{"formula": "Fe2CoNi5", "sg": "P4/mmm", "xc": "PW91", "total magnetic moment per atom [μB/atom]": 1.3}
{"formula": "WTa₃O₈", "sg": "Cmmm, no. 65", "case": "+2% equibiaxial strain in (001)", "xc": "DFT-PBE", "longest Ta bond length in the first coordination shell [Å]": 2.107, "ε⊥ (normal to the (001) plane) [%]": -1.506}
{"formula": "MoCoSi", "sg": "F-43m, no. 216", "xc": "PET-OMat-S (machine-learned potential)", "G_VRH [GPa]": 66.33, "Hill-averaged Young's modulus [GPa]": 176.8, "single-crystal elastic constant C11 [GPa]": 268.4, "single-crystal elastic constant C12 [GPa]": 130.9, "single-crystal elastic constant C44 [GPa]": 64.76, "Voigt-Reuss-Hill Poisson ratio ν_VRH": 0.333}
{"formula": "GeS (germanium monosulfide)", "case": "isolated sheet", "xc": "HSE06@PBE", "computed minimum direct band gap [eV]": 2.601}
{"formula": "CaGeCl₄", "sg": "P4/nmm, no. 129", "xc": "optB88-vdW", "E_f [eV/atom]": -1.7}
{"formula": "SnAsO₃", "sg": "Fm-3m, no. 225", "xc": "DFT-PBEsol", "D_calc [g cm⁻³]": 6.585, "average nearest-neighbour interatomic distance [Å]": 2.073, "lattice constant a [Å]": 7.870, "average distance from the Sn site to its 12 nearest neighbors [Å]": 2.784}
{"formula": "WMoCo₆", "sg": "P-6m2, no. 187", "case": "+1% uniaxial strain parallel to [11-20]", "xc": "DFT-PBE", "computed VBM–CBM gap [eV]": 0.0}
{"formula": "CuCrS₂ (copper chromium disulfide)", "sg": "R-3m, no. 166", "case": "uniaxially strained by -3% along [0001], zero transverse strain", "xc": "DFT-PBEsol", "total magnetic moment per atom [μB/atom]": 0.0}
{"formula": "LiCo6N4", "sg": "P-6m2", "xc": "WC", "remark": "doubtful: it includes the strain energy of another functional's geometry", "E_f [eV/atom]": 0.2}
{"formula": "24R-silicon carbide", "sg": "R3m, no. 160", "case": "+0.5% equibiaxial strain in (0001)", "experiment": "unstrained SiC (24-layer polytype, R3m): volume 10.37 Å³/atom (diffraction)", "xc": "PET-OMat-S (machine-learned potential)", "volume per atom [Å³/atom]": 11}
{"formula": "L12 PtCu₃", "case": "at the lattice parameters of PtNi₃", "xc": "revPBE", "remark": "doubtful", "mean carrier speed at the Fermi energy [10⁵ m/s]": 6.017}
{"formula": "MoReSe₄", "sg": "Cm, no. 8", "xc": "r2SCAN+rVV10", "remark": "doubtful: it includes the strain energy of another functional's geometry", "E_f [eV/atom]": -0.5}
{"formula": "fluorite-type MgF2", "sg": "Fm-3m", "experiment": "MgF2 (P42/mnm): band gap 12.0 eV", "xc": "GW (G₀W₀@PBE)", "computed minimum direct band gap [eV]": 10.99}
{"formula": "NbSi₆C₇", "sg": "R3m, no. 160", "case": "at the lattice parameters of GeSi₆C₇", "xc": "DFT-PBE", "DOS within ~0.4 eV of EF [states/eV per atom]": 0.167}
{"formula": "ZrTiMo2Si4", "sg": "Pmm2", "xc": "DFT (r2SCAN)", "volume per atom [Å³/atom]": 16}
{"formula": "In4GaAlP6", "sg": "Cm", "case": "+3% uniaxial strain along [100]", "xc": "DFT-PBEsol", "effective mass of electrons [m_e]": 0.08}